How well do first-principles methods describe Ge3Si2O(PO4)6 (P-31c)?

Volume
- expt.: 12.69 Å³/atom (diffraction)
- calculated, DFT (r2SCAN): 12.64 Å³/atom
- calculated, hybrid DFT (HSE06): 12.77 Å³/atom